Formula & Symmetry & Case & experimental value & Functional & Remark & Result \\
\hline
GdRu2Ge2 & I4/mmm & biaxially strained by +1% in the (001) plane & unstrained GdRu2Ge2 (I4/mmm): saturation moment per atom = 1.4 μB (in a saturating field, 2 K, vibrating-sample magnetometry) & DFT (PBEsol) & - & magnetization M 1.42 μB per atom \\
GeSi9 & I-4m2 & +1.6% uniaxial strain along [100], other dimensions held & - & DFT (PBEsol) & - & effective mass of electrons 0.27 m₀ \\
YSc2In2N5 & Cmcm & - & - & r2SCAN meta-GGA & - & crystal density 6.272 g/cm3; mean nearest-neighbor separation 2.284 Å; unit-cell parameter a 4.667 Å; lattice parameter b 23.24 Å; lattice parameter c 4.672 Å \\
ScInGa2O6 & R3 & R3 ordering, 38% unlike pairs & - & DFT (PBEsol) & - & crystal density 6.021 g/cm3; mean nearest-neighbor separation 1.975 Å; unit-cell parameter a 5.203 Å; lattice parameter c 27.89 Å \\
MgAl2HfO6 & R32 & - & - & DFT (PBEsol) & - & harmonic mean of the directional hole effective masses 0.801 m₀ \\
SnSi4C5 & R3m & - & - & GFN1-xTB (tight binding) & - & C13 82.28 GPa; C33 422.9 GPa; C44 92.19 GPa \\
InSbTe3 & - & sheet, -0.75% biaxial strain in its plane & - & PBEsol+D3+SOC & doubtful & EA 4.51 eV \\
Pt5PdGe2Si & Amm2 & 6 GPa & - & DFT (PBEsol) & - & density of states N(E) averaged over approximately E_F ± 0.2 eV 0.212 states/eV per atom \\
W3ZrS4Te4 & P3m1 & - & - & r²SCAN+D3(BJ) & - & density of states N(E) averaged over approximately E_F ± 0.4 eV 0.267 states/eV per atom \\
Cs2BiSbO4 & C2 & - & - & DFT (PBE) & - & effective mass of electrons 0.90 m₀ \\
Sn2Ge3 & Cm & biaxially strained by +1.5% in the (001) plane & - & DFT (PBEsol) & - & V/N 27.8 A^3/atom \\
WMoS2Se2 & P3m1 & - & - & PBE+D3(BJ) & - & minimum optical phonon frequency ω_min at the Γ point (imaginary modes negative) 29.91 cm-1; mean clamped-ion dielectric constant 13.00; long-wavelength index of refraction (isotropic average) 3.606 \\
Hf2Sn3O10 & Cmmm & - & - & DFT (PBE) & - & B_0 185 GPa \\
wurtzite aluminum arsenide & - & lattice parameters set to GaAs values & unstrained AlAs (zincblende, F-43m): bulk modulus = 77 GPa & r2SCAN meta-GGA & - & B_0 79 GPa \\
hafnon (hafnium orthosilicate) & - & - & a = 6.571, c = 5.972 Å (zircon-type tetragonal, ceramic, 300 K, X-ray diffraction), density = 6.97 g/cm³ (zircon type (hafnon), synthetic) & DFT (PBE) & - & unit-cell parameter a 6.646 Å; lattice parameter c 6.014 Å; crystal density 6.766 g/cm3; mean nearest-neighbor separation 1.722 Å; minimum distance from O to its nearest neighbors 1.638 Å; maximum distance from O to its first-shell neighbors 1.638 Å \\
Mn2AuAl & P4/mmm & - & - & DFT (PBE) & - & density of states N(E) averaged over approximately E_F ± 0.4 eV 0.649 states/eV per atom; max. atomic spin moment m_s 3.377 Bohr magnetons \\
Sn2Zn5S6Se & R3m & - & - & SevenNet-l3i5 (machine-learned potential) & without LO-TO splitting & highest Γ-point phonon frequency 293 cm-1 \\
KLaZr2O6 & P4/mmm & - & - & DFT-LDA & doubtful & harmonic mean of the directional hole effective masses 1.592 m₀ \\
Pt2SSe3 & - & two-dimensional structure, +1% in-plane biaxial strain & - & DFT-LDA & doubtful & EA 4.27 eV \\
ScIn2AlO6 & R3 & +3% [1-100] uniaxial strain, lateral dimensions fixed & - & DFT (PBEsol) & - & mean nearest-neighbor separation 2.002 Å; minimum distance from In to its nearest neighbors 2.125 Å; maximum distance from In to its first-shell neighbors 2.324 Å \\
TiPBr & P3m1 & -1.5% biaxial strain in the (0001) plane & - & HSE06 hybrid DFT & - & computed energy band gap 1.67 eV \\
NbTaP2 & P-6m2 & -3% strain applied along the [1-100] axis & - & PET-OMAD-S (machine-learned potential) & - & E(ε) − E(0) 8.233 meV/atom; σ (uniaxial, tension positive) -5.829 GPa \\
WTaCAl & R3m & - & - & DFT (PBE) & - & minimum optical phonon frequency ω_min at the Γ point (imaginary modes negative) 120.7 cm-1 \\
Ta2Ti3Si & P63/mmc & - & - & DFT (PBEsol) & - & crystal density 9.286 g/cm3; mean nearest-neighbor separation 2.648 Å; unit-cell parameter a 5.053 Å; lattice parameter c 8.631 Å; average distance from the Ti site to its 6 nearest neighbors 2.561 Å \\